{"formula": "hexagonal CaCdNH", "sg": "No. 186", "xc": "B3PW91", "calculated energy band gap [eV]": 2.5}
{"formula": "orthorhombic Rb₂AuAs", "sg": "No. 63", "xc": "WC", "calculated energy band gap [eV]": 0.9}
{"formula": "tetragonal ScPd₂Sb", "sg": "No. 139", "xc": "r2SCAN", "calculated energy band gap [eV]": 0.0}
{"formula": "orthorhombic Sc₂ZrN₂", "sg": "No. 71", "xc": "mBEEF", "calculated energy band gap [eV]": 0.0}
{"formula": "cubic Ca₄Ru", "sg": "No. 221", "xc": "HSE06", "calculated energy band gap [eV]": 0.0}
{"formula": "MgSiPBi", "sg": "I212121", "xc": "AM05", "calculated energy band gap [eV]": 0.2}
{"formula": "tetragonal TaP", "sg": "No. 109", "measured": "band gap = 0 eV (metallic, no gap)", "xc": "WC", "calculated energy band gap [eV]": 0.0}
{"formula": "orthorhombic CaLaNi₂Si₄", "sg": "No. 38", "case": "P = 4 GPa", "xc": "vdW-DF-cx", "calculated energy band gap [eV]": 0.0}
{"formula": "ζ′-Au₅Sn", "case": "uniaxial strain ε = -0.75% along [0001]", "measured": "unstrained Au5Sn (R32): band gap = 0 eV (a metal, no gap)", "xc": "HISS", "calculated energy band gap [eV]": 0.0}
{"formula": "monoclinic SnHfSi₂O₈", "sg": "No. 12", "xc": "HSE06", "calculated energy band gap [eV]": 4.8}
{"formula": "triclinic BaGe₂O₅", "sg": "No. 2", "xc": "HSE06", "calculated energy band gap [eV]": 4.1}
{"formula": "ScIn2AlN4", "sg": "R3m", "case": "+2% biaxial strain in the (0001) plane", "xc": "GW (G0W0 from PBEsol)", "calculated energy band gap [eV]": 2.2}
{"formula": "hexagonal LiSrP", "sg": "No. 187", "xc": "sX-LDA", "calculated energy band gap [eV]": 1.1}
{"formula": "tetragonal YAu₂Si₂", "sg": "No. 139", "xc": "MS2", "calculated energy band gap [eV]": 0.0}
{"formula": "CuZnGa", "sg": "P-62m", "case": "on the lattice of IrZnGa", "xc": "HSE06", "calculated energy band gap [eV]": 0.0}
{"formula": "hexagonal MnAl₂", "sg": "No. 191", "xc": "TM", "remark": "not the ground state", "calculated energy band gap [eV]": 0.0}
{"formula": "tetragonal ZrZn₅Ga", "sg": "No. 123", "xc": "HSE06", "calculated energy band gap [eV]": 0.0}
{"formula": "rhombohedral YCd₂PO₆", "sg": "No. 148", "xc": "HSE06", "calculated energy band gap [eV]": 3.6}
{"formula": "orthorhombic Mg₂HgSTe₂", "sg": "No. 44", "xc": "PBEsol+D3", "calculated energy band gap [eV]": 1.3}
{"formula": "trigonal RbSnAs", "sg": "No. 156", "xc": "LC-ωPBE", "calculated energy band gap [eV]": 4.6}
{"formula": "tetragonal CaLu₂Ru", "sg": "No. 123", "case": "with the lattice vectors of CaY₂Ru", "xc": "PBEsol", "calculated energy band gap [eV]": 0.0}
{"formula": "monoclinic CsKLi₂O₂", "sg": "No. 8", "xc": "DD-r2SCANH", "calculated energy band gap [eV]": 4.9}
{"formula": "Nb2VRh", "sg": "P4/mmm", "case": "+4.5% biaxial strain in the (001) plane", "xc": "HSE06", "calculated energy band gap [eV]": 0.0}
{"formula": "tetragonal ordered Ga₀.₅Al₀.₅N", "sg": "No. 115", "case": "(001) biaxial strain, ε = +0.8%", "xc": "r2SCANh", "calculated energy band gap [eV]": 3.9}